Pb$_{4}$Se$_{2}$STe (Cmmm) by SevenNet-l3i5 (machine-learned potential) => lowest optical phonon frequency at Γ (imaginary shown as negative) 28.86 cm^-1
SrRhNi (Imma) by PET-OMat-S (machine-learned potential) => VRH shear modulus G 40.77 GPa, VRH Young's modulus 106.2 GPa, isotropic Poisson ratio (VRH) 0.302, v$_{L}$ (polycrystal) 4.349 km/s, S-wave velocity of the polycrystalline material 2.317 km/s, Debye temperature from elastic wave velocities 293.2 K
Ca$_{2}$SrTi$_{2}$O$_{7}$ (I4/mmm) by PBEsol (remark: doubtful: two programs disagree under PBEsol) => E$_{form}$ -3.2 eV/atom
Fr2AsCl5 (I4mm), -0.75% biaxial strain in the (001) plane by r2SCAN => elastic strain energy 0.176 meV/atom, half-trace of the in-plane stress tensor (compression negative) -0.102 GPa
manganese(II) carbodiimide (R$\bar{3}$m) by r2SCAN+rVV10 => E$_{form}$ -0.4 eV/atom
SrCu$_{2}$SiS$_{4}$ (I$\bar{4}$2m), biaxially strained by +3.6% in the (001) plane by r2SCAN+D3(BJ)-ATM => calculated minimum direct energy gap 1.391 eV [experiment: unstrained SrCu2SiS4 (P31): smallest direct gap 3.4 eV (powder, diffuse reflectance)]
La3Y3Hg3Mg2Al (Imm2) by PBEsol => E$_{form}$ -0.4 eV/atom
Mg2Au2Ga (C2/m) by SG4 => DOS near E$_{F}$ (about ±0.4 eV) 0.283 states/eV per atom
SiSn (P6$_{3}$mc) by PET-OMAD-S (machine-learned potential) (remark: without LO-TO splitting) => highest Γ-point phonon frequency 340 cm^-1
ZrTa$_{5}$C$_{6}$ (P$\bar{3}$m1) by PBEsol => elastic stiffness coefficient c$_{33}$ 560.6 GPa, elastic stiffness coefficient c$_{44}$ 257.9 GPa, isotropic Poisson ratio (VRH) 0.227, v$_{L}$ (polycrystal) 6.824 km/s, S-wave velocity of the polycrystalline material 4.056 km/s, Debye temperature from elastic wave velocities 597.6 K
SnSi$_{2}$O$_{6}$ (C2) by PBEsol => ε$_{s}$ 6
K$_{6}$O$_{2}$S (P$\bar{3}$1m) by PBEsol (remark: doubtful) => average ε$_{∞}$ 3.377, zero-frequency electronic refractive index (directional average) 1.838
LaPt$_{5}$P (P4/mmm) by r2SCAN+SOC => DOS near E$_{F}$ (about ±0.2 eV) 0.343 states/eV per atom
Zr3CoNi2Zn3 (P-62m) by HSE06 => DOS near E$_{F}$ (about ±0.2 eV) 0.572 states/eV per atom, spin polarization ratio near the Fermi energy 4.46 %, largest local spin magnetic moment μ$_{spin}$ 1.514 μ_B
BaRh2GaAs (I4mm) by PBEsol => atomic volume 20 A^3/atom
cadmium indium selenide (I4/m) by r2SCAN (remark: without LO-TO splitting) => highest Γ-point phonon frequency 235 cm^-1